## GeCu$_2$O$_4$ (C2/c, monoclinic)
SCAN+rVV10 results
highest spin moment of any atom: 0.690 μ_B
expt.: GeCu2O4 (I41/amd): ordered moment 0.89 μB (for Cu, roughly, at 2 K, by neutron diffraction, on a powder)

## CrBr2 (P42/mnm)
DFT-r2SCAN results
highest spin moment of any atom: 3.724 μ_B